With AM05, we obtain for Al3PAs2 (space group P3m1) an electron band mass of 0.32 m_e.
Calculations on cubic boron arsenide with rev-vdW-DF2 yield a Poisson's ratio from the Hill-averaged bulk and shear moduli of 0.138, a calculated Vickers hardness (empirical relation) of 18.75 GPa, a polycrystalline longitudinal elastic wave velocity v_l of 7.601 km s⁻¹, a polycrystalline transverse sound velocity of 4.926 km s⁻¹ and a Debye temperature (elastic) of 668.9 K. Experiment gives it a Poisson's ratio of 0.22 (cubic), a Knoop hardness of 19 GPa and a Debye temperature of 800 K (zincblende).
Calculations on Si1 Sn1 (space group F-43m, cubic) with optB88-vdW yield a mean atomic volume of 28.3 Å3/atom.
With r2SCAN, we obtain for Au1 I1 Te2 (space group Pmma, orthorhombic) (-2.4% [010] uniaxial strain) a mean atomic volume of 31.7 Å3/atom. As measured, unstrained Au1 I1 Te2 (Pmma) has a volume of 30.24 Å³/atom (diffraction).
Calculations on Nb6 Pt5 V4 (space group P42/mnm, tetragonal) with PBE yield a net magnetization of 0.00 μB per atom.
Calculations on TiGeC2 (space group P63mc) (+1.6% biaxial strain in the (0001) plane) with LDA yield a mean atomic volume of 12.5 Å3/atom.
Calculations on Ge3 S1 Te2 (space group I4/mmm, tetragonal) with PET-OMAD-S (machine-learned potential) yield a formation energy of -0.10 eV atom⁻¹.
Calculations on Ir1 Mo1 (space group R-3m, rhombohedral) with RPBE yield a mean atomic volume of 15.2 Å3/atom. When Ir1 Mo1 (Pmma) is measured, the volume is 14.64 Å³/atom (diffraction).
Calculations on Mo3 P4 V1 (space group Pmm2, orthorhombic) with PBEsol yield an electronic DOS in a window of about ±0.2 eV centered on the Fermi energy of 0.551 states/eV per atom.
With r2SCAN, we obtain for Ag3 Cu1 In8 (space group C222, orthorhombic) an electronic DOS in a window of about ±0.4 eV centered on the Fermi energy of 0.351 states/eV per atom.
With PBE+D3(BJ), we obtain for Cd1 S1 Se1 Zn1 (space group P3m1, trigonal) (+3.6% [0001] uniaxial strain) a lowest optical-branch frequency at the BZ center (negative for an imaginary mode) of 46.00 cm-1.
Calculations on Cd1 Mg2 S3 Se1 Zn1 (space group Cm, monoclinic) (biaxially strained by +1.2% in the (001) plane) with SevenNet-0+D3(BJ) (machine-learned potential) yield an elastic strain energy of 1.068 meV atom⁻¹ and an average in-plane stress (σ_xx + σ_yy)/2 (tensile > 0) of 0.610 GPa.
Calculations on BiNbO4 (bismuth niobate) (space group I-4m2, tetragonal) (pressure: 5 GPa) with vdW-DF-C09 yield a calculated bandgap energy of 0.91 eV. Experiment gives BiNbO4 (Pnna) an optical gap of 3.08 eV (at an unstated temperature, by diffuse reflectance, on a polycrystal).
Calculations on rock-salt aluminum phosphide (space group Fm-3m, cubic) with WC yield a mean atomic volume of 16.0 Å3/atom.
Calculations on w-aluminum nitride (+3% [11-20] uniaxial strain) with PBE yield a relative permittivity ε_r (electronic contribution, averaged over directions) of 4.509 and a long-wavelength refractive index n_∞ averaged over polarisation directions of 2.123. In experiments on unstrained AlN (P63mc), the electronic permittivity is 4.6. In experiments on unstrained AlN (wurtzite, P63mc), the refractive index is 2.2 (300 K).
With PBE, we obtain for Cr1 O2 Pd1 (space group C2/m, monoclinic) (-1.5% [010] uniaxial strain) (remark: doubtful: the average over energy may be far from the value at the Fermi level itself, and can even change the other way) an electronic DOS in a window of about ±0.4 eV centered on the Fermi energy of 0.337 states/eV per atom.
With r2SCAN, we obtain for Ge1 Si3 (space group P3m1, trigonal) (biaxially strained by +2% in the (10-10) plane) (remark: without LO-TO splitting) a top zone-centre optical mode of 488 cm-1. When Si0.75Ge0.25 (diamond-type random alloy, Fd-3m) is measured, the highest zone-centre phonon is 502 cm⁻¹ (film, 300 K, Raman scattering).
Calculations on Ge5 Se4 Te1 (space group C2/m, monoclinic) with LAK (remark: doubtful) yield an electron band mass of 0.16 m_e.
Calculations on BaSrTi2O6 (BST50) (space group Fm-3m, cubic) (+0.75% [111] uniaxial strain) with PBEsol yield an elastic strain energy of 0.605 meV atom⁻¹ and an axial stress under uniaxial loading (tensile positive) of 2.216 GPa.
Calculations on Ba1 Co1 O1 S1 (space group Cmcm, orthorhombic) (biaxially strained by -2% in the (100) plane) with PBE yield a longest Ba bond length in the first coordination shell of 3.293 Å and a (100) out-of-plane strain of 1.355 %.
Calculations on CsAlO2 (cesium aluminate) (space group Fd-3m, cubic) with GLLB-SC yield an electron band mass of 0.38 m_e.
Calculations on HfWO5 (space group Pmma) with WC yield a lowest optical-branch frequency at the BZ center (negative for an imaginary mode) of -160.2 cm-1.
Calculations on C1 Hf1 N1 W1 (space group Pmn21, orthorhombic) with PET-MAD-S 1.6 (machine-learned potential) yield a lowest optical-branch frequency at the BZ center (negative for an imaginary mode) of 124.2 cm-1.
Calculations on Ir3 Pa1 (space group Pm-3m, cubic) (biaxially strained by -2.4% in the (001) plane) with r2SCAN (remark: without LO-TO splitting) yield a top zone-centre optical mode of 183 cm-1.
Calculations on Ag7 Li1 (space group Fm-3m, cubic) with PBE (remark: doubtful: the k-mesh, or the interpolation on it, may be too coarse) yield an electronic DOS in a window of about ±0.2 eV centered on the Fermi energy of 0.289 states/eV per atom.
Calculations on HfOF2 (hafnium oxydifluoride) (space group P4/mmm, tetragonal) (pressure: 3 GPa) with revPBE yield a calculated bandgap energy of 3.95 eV.
Calculations on Cu3 Ru1 (space group Pmmm, orthorhombic) with PET-OMat-S (machine-learned potential) yield a mean atomic volume of 12.5 Å3/atom.
With PBE, we obtain for Ag1 Mo1 (space group Cmmm, orthorhombic) (biaxially strained by -0.8% in the (100) plane) an electronic DOS in a window of about ±0.2 eV centered on the Fermi energy of 0.699 states/eV per atom, a mean Fermi velocity ⟨v_F⟩ of 5.589 10⁵ m/s, an elastic strain energy of 0.457 meV atom⁻¹ and an average in-plane stress (σ_xx + σ_yy)/2 (tensile > 0) of -0.381 GPa.
Calculations on β-silver bismuth selenide (biaxially strained by +1.2% in the (11-20) plane) with PBE yield an elastic strain energy of 1.712 meV atom⁻¹ and an average in-plane stress (σ_xx + σ_yy)/2 (tensile > 0) of 0.906 GPa.
With PET-OMAD-S (machine-learned potential), we obtain for ZnSc2O4 (space group Fd-3m) (-2% biaxial strain in the (001) plane) an elastic strain energy of 7.038 meV atom⁻¹ and an average in-plane stress (σ_xx + σ_yy)/2 (tensile > 0) of -4.853 GPa.
Calculations on C1 Nb1 Si1 Sn1 (space group P3m1, trigonal) with rVV10 yield a formation energy of 0.54 eV atom⁻¹.
With LDA, we obtain for Mo1 N2 Zr1 (space group P-6m2, hexagonal) (remark: doubtful: it includes the strain energy of another functional's geometry) a formation energy of -1.46 eV atom⁻¹.